K2Cu3Zn(PO4)3F (P21/m): calculated and measured properties

### Volume
| source | value | notes |
|---|---|---|
| r2SCAN+U | 12.57 Å³/atom | calculated |
| DFT-r2SCAN | 12.64 Å³/atom | calculated |
| lab | 12.63 Å³/atom | 293 K, diffraction |